Computed values

Within r2SCAN meta-GGA, Cd₄RbP₂As in R-3m is found to have an E_f of -0.3 eV per atom.

ordered Mg₁.₅Cd₁.₅Zn₂Sn in I4/mmm was studied in BEEF-vdW, where its E_f equals 0.0 eV per atom.

Within AM05+SOC, AuZrMgLi in F-43m is found to have an E_f of -0.4 eV per atom.

AgKRbAs in P2₁/m was studied in HSE06 hybrid DFT, where its E_f equals -0.4 eV per atom.

Within OFR2, ZnMnIn₂F₆ in Fm-3m (remark: doubtful: it includes the strain energy of another functional's geometry) is found to have an E_f of -2.0 eV per atom.

Within DFT (PBEsol), IrClBr₃ in Cc (remark: doubtful: it includes the strain energy of another functional's geometry) is found to have an E_f of -0.4 eV per atom.

Within TM, ordered HgSe₀.₈Te₀.₂ in R3m (remark: doubtful: it includes the strain energy of another functional's geometry) is found to have an E_f of -0.1 eV per atom.

Within SCAN, Ir7Sn in Fm-3m is found to have an E_f of 0.1 eV per atom.

ordered Cd₀.₂₅Hg₀.₇₅S₀.₂₅Te₀.₇₅ in R3m was studied in DFT-LDA, where its E_f equals -0.2 eV per atom.

Rh₃Nb₂Mg in P4/mmm was studied in r2SCAN meta-GGA, where its E_f equals -0.5 eV per atom.

Within DFT (PBEsol), Fe₂Pt₅Pd in I4/mmm (remark: not the ground state) is found to have an E_f of -0.2 eV per atom.

NiCoLa₂Se₆ in R-3 was studied in DFT (PBEsol), where its E_f equals -1.1 eV per atom.

Within r2SCAN meta-GGA, Na2LaAgI6 in P-3m1 is found to have an E_f of -1.4 eV per atom.

VB₂ in R-3m was studied in rSCAN (remark: doubtful: it includes the strain energy of another functional's geometry), where its E_f equals -0.7 eV per atom. In experiments on VB2 (P6/mmm), the formation enthalpy is -48.7 kcal/mol (298 K).

ordered Ta₀.₅Nb₀.₅Pt₄ in P4/m was studied in r2SCAN meta-GGA, where its E_f equals -0.6 eV per atom.

ordered Mg₀.₅Zn₁.₅Pt in P6/mmm was studied in mBEEF, where its E_f equals -0.5 eV per atom.

Au2AgCuIn2 in C2 was studied in DFT (PBEsol), where its E_f equals -0.1 eV per atom.

Within DFT (PBEsol), InNaF₂Cl₂ in P4/mmm is found to have an E_f of -1.9 eV per atom.

Within SevenNet-0+D3(BJ) (machine-learned potential), Na3GaP2O8 in C2/m is found to have an E_f of -2.3 eV per atom.

Within r2SCAN meta-GGA, Cd₂CuTi₂Zr in I4/mmm is found to have an E_f of -0.1 eV per atom.

RbGeO₆I in P312 was studied in SevenNet-0 (machine-learned potential), where its E_f equals -1.1 eV per atom.

ordered In₀.₅Ga₀.₅P₀.₅As₀.₅ in P3m1 was studied in MACE-MPA-0 (machine-learned potential), where its E_f equals -0.3 eV per atom.

Bi₂Te₂Se in P2₁/m was studied in DFT (PBEsol), where its E_f equals -0.2 eV per atom. As measured, Bi2Te2Se (R-3m) has a formation enthalpy of -101.6 kJ/mol (powder, 298 K, EMF of concentration cells).

CdBa₂SeO₆ in Fm-3m was studied in MS2, where its E_f equals -1.9 eV per atom.